Computed values

* BaS$_{8}$ (P2/c): HSE06 calculated band gap 2.90 eV
* Li11Ga2Al7 (R-3m): r²SCAN, for the best-conducting or the mean polarisation (remark: above a zero of ε1 at 0.87 eV that is too damped to count) energy of the lowest plasmon for the best-conducting or the mean polarisation 13.21 eV
* Ru$_{4}$Si$_{3}$Zn (P4/mmm): r²SCAN shear modulus 121 GPa, Young's modulus 314 GPa
* BaEr$_{4}$Li$_{2}$Te$_{6}$ (R3m): r²SCAN (remark: 4f moments left out) magnetic moment 0.00 μB/atom
* Dy$_{2}$O$_{3}$ (R-3c), temperature: 300: Boltzmann equation in r²SCAN mean lattice thermal conductivity at 300 K by the Boltzmann equation in r2SCAN 12.71 W/(m K), lattice thermal conductivity in r2SCAN at 300 K in the worst direction 11.7 W/(m K), ratio of the best direction's lattice thermal conductivity to the worst's at 300 K by the Boltzmann equation in r2SCAN 1.13, mean width of the phonons, as a share of their frequency, at 300 K by the Boltzmann equation in r2SCAN 1.90 %, share of the lattice thermal conductivity that is tunnelling between modes at 300 K by the Boltzmann equation in r2SCAN 2.00 %
* B$_{3}$Cu$_{3}$Pt$_{6}$S$_{14}$Si (P222$_{1}$), (130) surface plane: PBEsol work function 5.64 eV
* B$_{2}$TiV (Amm2): r²SCAN phonon-limited resistivity at 300 K along the best direction in r2SCAN 8.08 μΩ cm, ratio of the highest to the lowest resistivity by direction in r2SCAN 2.72, phonon-limited resistivity at 77 K by Ziman's formula in r2SCAN 0.51 μΩ cm, rise of the phonon-limited resistivity with temperature at 300 K in r2SCAN 0.498 % per K, Drude lifetime of the electrons at 300 K in r2SCAN 17.3 fs, plasma energy in r2SCAN 4.52 eV
* half-Heusler LuPtSb (F-43m): HSE06 with spin-orbit coupling inversion energy by HSE06 (negative if inverted) 0.32 eV, band gap by HSE06 with spin-orbit coupling 0.31 eV, topological band gap by HSE06 0.00 eV
* Nb$_{3}$NiTi$_{4}$ (P4/mmm): r²SCAN magnetic moment 0.00 μB/atom
* GeHgSe$_{3}$ (C222$_{1}$), wavelength: 470, thickness: 400, diameter: 20, bias: 0.8, gap: HSE06, bands: semilocal: AMSET (on r²SCAN's bands) mobility of electrons in the photodiode 141.0 cm²/(V s), mobility of holes in the photodiode 18.3 cm²/(V s)
* La$_{9}$O$_{24}$Sc$_{7}$ (P-1): r²SCAN calculated band gap 4.27 eV
* AgGa$_{2}$NaTe$_{4}$ (I-42m): r²SCAN+rVV10 formation energy -0.43 eV/atom
* MoPt2-type Pt$_{2}$W: r²SCAN volume 15.2 Å³/atom
* HfTiNb2C2N2 (P4/mmm): PBEsol formation energy -1.21 eV/atom
* InN$_{2}$Ti$_{3}$ (P6$_{3}$/mmc), spin-orbit: if heavy: linear response in r²SCAN electron-phonon coupling λ 0.66
* Nowotny–Juza LiPZn: r²SCAN magnetic moment 0.00 μB/atom
* BiSnTe (Imm2): r²SCAN bulk modulus 33 GPa
* GaO$_{4}$Ru (P2$_{1}$/c): r²SCAN volume 10.3 Å³/atom
* AgLuMg$_{2}$S$_{4}$ (Cmmm): r²SCAN+rVV10 magnetic moment 0.00 μB/atom
* BaBiCdLi$_{5}$Sb$_{3}$Y (P3m1), temperature: 300: r²SCAN lattice thermal conductivity in its best direction at 300 K by the Boltzmann equation in r2SCAN 1.22 W/(m K), mean lattice thermal conductivity with one isotope of each element at 300 K by the Boltzmann equation in r2SCAN 1.08 W/(m K), share of the heat-carrying phonons' scattering that is by four-phonon collisions at 300 K by the Boltzmann equation in r2SCAN 14.8 %, free path beyond which half of the heat is carried at 300 K by the Boltzmann equation in r2SCAN 24.4 nm, lattice thermal conductivity along a at 300 K by the Boltzmann equation in r2SCAN 1.22 W/(m K), lattice thermal conductivity along b at 300 K by the Boltzmann equation in r2SCAN 1.22 W/(m K)
* F$_{6}$LiV (R-3): r²SCAN density 2.97 g/cm³, energy above competing phases -60 meV/atom, cohesive energy 4.49 eV/atom
* Bi$_{4}$CuIr$_{3}$Rh$_{4}$Se$_{8}$SnTe$_{3}$ (R3), temperature: 600, bands: hse06, carriers: electrons, doping: 19: AMSET without the carriers' screening of phonons (r²SCAN's bands fitted to HSE06's, with spin-orbit coupling) mobility of electrons at 600 K by AMSET 68 cm²/(V s), mobility of electrons at 600 K by AMSET along the second-best axis 60 cm²/(V s), share of polar phonons in the pure crystal's scattering of electrons at 600 K 94 %, rate at which polar phonons scatter electrons in the pure crystal at 600 K 32.2 per ps, mobility with 10¹⁹ electrons per cm³ at 600 K by AMSET 61 cm²/(V s), conductivity with 10¹⁹ electrons per cm³ at 600 K by AMSET 99 S/cm
* FeNa$_{2}$O$_{4}$Rh (P2/m): r²SCAN+U magnetic moment 0.00 μB/atom
* CuFe$_{2}$Pt (P4/mmm): r²SCAN largest atomic moment 3.10 μB, magnetisation 1.47 T, size of the spin polarisation at Fermi level 62 %, lead of parallel spins over the best other order 58 meV per magnetic atom
* CuSn2Bi3 (Imm2): r²SCAN+rVV10 formation energy 0.17 eV/atom
* Pt$_{6}$ScZr (Fm-3m): r²SCAN calculated band gap 0.00 eV
* N$_{3}$Sc$_{2}$Ti (C2/m): r²SCAN magnetic moment 0.00 μB/atom
* RbZn2Sb2 (P-3m1), (0001) surface: r²SCAN surface energy 0.39 J/m2
* FeRhRu$_{4}$Sc$_{4}$ (P4/m): r²SCAN bulk modulus 163 GPa
* Lu2IrB2 (P4/mbm): r²SCAN density 13.21 g/cm³, energy above competing phases 155 meV/atom, cohesive energy 6.34 eV/atom, states at Fermi level 0.30 per eV per atom
* GaLuO$_{7}$SbY (P4$_{1}$22): r²SCAN volume 11.8 Å³/atom
* AgCNO (P2$_{1}$/m): optB86b-vdW volume 15.0 Å³/atom [observed: volume 14.89 Å³/atom (diffraction)]